{"formula": "Na2NiP2O7", "sg": "C2/c", "xc": "PBE+U", "lattice constant a [Å]": 14.90, "lattice constant b [Å]": 5.803, "lattice constant c [Å]": 8.271, "β of the conventional cell [°]": 115.7}
{"formula": "IrCuGa6", "sg": "P-6m2", "xc": "DFT-PBEsol", "lattice constant a [Å]": 4.348, "lattice constant c [Å]": 7.818, "density [g/cm³]": 8.745, "mean distance to the nearest neighbour [Å]": 2.532}
{"formula": "Ga7PAs6", "sg": "#160", "xc": "DFT-PBE", "lattice constant a [Å]": 4.040, "lattice constant c [Å]": 69.26, "density [g/cm³]": 4.928, "mean distance to the nearest neighbour [Å]": 2.464, "shortest distance from Ga to its first shell of neighbours [Å]": 2.390, "longest distance from Ga to its first shell of neighbours [Å]": 2.490}
{"formula": "KLaTi2O6", "sg": "#121", "case": "+0.8% biaxial strain in the (001) plane", "xc": "DFT-PBE", "lattice constant a [Å]": 5.576, "lattice constant c [Å]": 7.890, "density [g/cm³]": 5.005, "mean distance to the nearest neighbour [Å]": 2.107, "shortest distance from O to its first shell of neighbours [Å]": 1.972, "longest distance from O to its first shell of neighbours [Å]": 1.993}
{"formula": "Ag2Cu2PF", "sg": "#99", "case": "at 10 GPa", "xc": "DFT (LDA)", "lattice constant a [Å]": 3.692, "lattice constant c [Å]": 5.562, "density [g/cm³]": 8.605, "mean distance to the nearest neighbour [Å]": 2.267, "shortest distance from F to its first shell of neighbours [Å]": 2.235, "longest distance from F to its first shell of neighbours [Å]": 2.347}
{"formula": "HfSiC2", "sg": "#160", "case": "-3% biaxial strain in the (0001) plane", "xc": "DFT-PBEsol", "lattice constant a [Å]": 3.184, "lattice constant c [Å]": 67.63, "density [g/cm³]": 7.740, "mean distance to the nearest neighbour [Å]": 1.956, "shortest distance from Hf to its first shell of neighbours [Å]": 2.058, "longest distance from Hf to its first shell of neighbours [Å]": 2.223}
{"formula": "ReSSe", "sg": "#160", "xc": "PBE+D3(BJ)", "lattice constant a [Å]": 3.126, "lattice constant c [Å]": 19.14, "density [g/cm³]": 9.142, "mean distance to the nearest neighbour [Å]": 2.436}
{"formula": "TiMoN", "sg": "#74", "case": "+1% uniaxial strain along [010]", "xc": "DFT-PBEsol", "lattice constant a [Å]": 4.141, "lattice constant b [Å]": 4.296, "lattice constant c [Å]": 7.985, "density [g/cm³]": 7.380, "mean distance to the nearest neighbour [Å]": 2.021, "shortest distance from N to its first shell of neighbours [Å]": 1.987}
{"formula": "PtNiGe2", "sg": "#26", "xc": "DFT-PBEsol", "lattice constant a [Å]": 3.559, "lattice constant b [Å]": 5.974, "lattice constant c [Å]": 5.511, "density [g/cm³]": 11.31, "mean distance to the nearest neighbour [Å]": 2.396, "shortest distance from Ge to its first shell of neighbours [Å]": 2.378}
{"formula": "BaCrF5", "sg": "#19", "measured": "a = 4.947 Å (X-ray powder diffraction, on the paper's own axes)", "xc": "PBE+U", "lattice constant a [Å]": 5.187, "lattice constant b [Å]": 5.805, "lattice constant c [Å]": 14.10}
{"formula": "HfTiSi4", "sg": "Amm2", "case": "+2% uniaxial strain along [100]", "xc": "DFT-PBEsol", "lattice constant a [Å]": 3.669, "lattice constant b [Å]": 3.561, "lattice constant c [Å]": 13.82, "density [g/cm³]": 6.228, "mean distance to the nearest neighbour [Å]": 2.538, "shortest distance from Hf to its first shell of neighbours [Å]": 2.667}
{"formula": "Lu2V3Ge4", "sg": "P21/c", "xc": "DFT-PBE", "lattice constant a [Å]": 6.888, "lattice constant b [Å]": 6.883, "lattice constant c [Å]": 6.780, "β of the conventional cell [°]": 109.7}
{"formula": "ZnI2O6", "sg": "P21", "measured": "a = 5.465, b = 10.952, c = 5.129 Å (monoclinic, 300 K, c setting, powder XRD, on the paper's own axes); ZnI2O6 (phase not stated): density = 5.063 g/cm³ (278 K)", "xc": "DFT-r2SCAN", "lattice constant a [Å]": 5.496, "lattice constant b [Å]": 5.119, "lattice constant c [Å]": 9.423, "density [g/cm³]": 5.200, "mean distance to the nearest neighbour [Å]": 1.847, "β of the conventional cell [°]": 90.54}
{"formula": "CdInAlO4", "sg": "#74", "xc": "DFT-PBE", "lattice constant a [Å]": 6.081, "lattice constant b [Å]": 6.423, "lattice constant c [Å]": 8.963, "density [g/cm³]": 6.038, "mean distance to the nearest neighbour [Å]": 2.024, "shortest distance from O to its first shell of neighbours [Å]": 1.938}
{"formula": "CdI2-type MgI2", "sg": "#164", "case": "-1.6% biaxial strain in the (0001) plane", "measured": "unstrained MgI2 (C6, P-3m1): density = 4.48 g/cm³; unstrained MgI2 (CdI2 type, P-3m1): a = 4.14 Å", "xc": "r2SCAN+D3(BJ)", "lattice constant a [Å]": 4.087, "lattice constant c [Å]": 6.962, "density [g/cm³]": 4.585, "mean distance to the nearest neighbour [Å]": 2.902, "shortest distance from Mg to its first shell of neighbours [Å]": 2.902, "longest distance from Mg to its first shell of neighbours [Å]": 2.902}
{"formula": "Cd3Hg2Te5", "sg": "#160", "xc": "DFT-PBE", "lattice constant a [Å]": 4.696, "lattice constant c [Å]": 57.36, "density [g/cm³]": 6.259, "mean distance to the nearest neighbour [Å]": 2.871, "shortest distance from Cd to its first shell of neighbours [Å]": 2.867, "longest distance from Cd to its first shell of neighbours [Å]": 2.873}
{"formula": "ScFe4Al8", "sg": "#139", "measured": "a = 8.623, c = 5.008 Å (8 K)", "xc": "DFT-PBE", "lattice constant a [Å]": 8.600, "lattice constant c [Å]": 5.000}
{"formula": "Ga5AlN6", "sg": "#157", "case": "+2% uniaxial strain along [11-20]", "xc": "DFT-PBE", "lattice constant a [Å]": 5.551, "lattice constant c [Å]": 5.194, "density [g/cm³]": 5.438, "mean distance to the nearest neighbour [Å]": 1.946, "shortest distance from Al to its first shell of neighbours [Å]": 1.910, "longest distance from Al to its first shell of neighbours [Å]": 1.921}
{"formula": "HfNiSi2", "sg": "#31", "case": "+1% biaxial strain in the (001) plane", "xc": "DFT-PBEsol", "lattice constant a [Å]": 3.869, "lattice constant b [Å]": 5.672, "lattice constant c [Å]": 5.088, "density [g/cm³]": 8.726, "mean distance to the nearest neighbour [Å]": 2.450, "shortest distance from Ni to its first shell of neighbours [Å]": 2.371}
{"formula": "Sn3PtS8", "sg": "#166", "case": "+0.8% biaxial strain in the (0001) plane", "xc": "DFT-PBEsol", "lattice constant a [Å]": 7.365, "lattice constant c [Å]": 17.48, "density [g/cm³]": 4.898, "mean distance to the nearest neighbour [Å]": 2.464, "shortest distance from Pt to its first shell of neighbours [Å]": 2.383, "longest distance from Pt to its first shell of neighbours [Å]": 2.383}
{"formula": "Ni4Sn2As2O13", "sg": "#44", "xc": "PBE+U", "lattice constant a [Å]": 6.881, "lattice constant b [Å]": 7.004, "lattice constant c [Å]": 9.827}
{"formula": "TaNbO5", "sg": "#25", "case": "-3% uniaxial strain along [001]", "xc": "DFT-PBE", "lattice constant a [Å]": 3.869, "lattice constant b [Å]": 13.14, "lattice constant c [Å]": 3.833, "density [g/cm³]": 6.030, "mean distance to the nearest neighbour [Å]": 1.912, "shortest distance from Ta to its first shell of neighbours [Å]": 1.906}
{"formula": "LiMg14BiO16", "sg": "#123", "xc": "DFT-PBEsol", "lattice constant a [Å]": 8.583, "lattice constant c [Å]": 4.316, "density [g/cm³]": 4.241, "mean distance to the nearest neighbour [Å]": 2.054, "shortest distance from Li to its first shell of neighbours [Å]": 2.158, "longest distance from Li to its first shell of neighbours [Å]": 2.196}
{"formula": "Ti3Ta3Ru4Cu2", "sg": "P-3m1", "case": "-1.2% biaxial strain in the (0001) plane", "xc": "DFT-r2SCAN", "lattice constant a [Å]": 4.324, "lattice constant c [Å]": 10.92, "density [g/cm³]": 11.44, "mean distance to the nearest neighbour [Å]": 2.642, "shortest distance from Ti to its first shell of neighbours [Å]": 2.616, "longest distance from Ti to its first shell of neighbours [Å]": 3.125}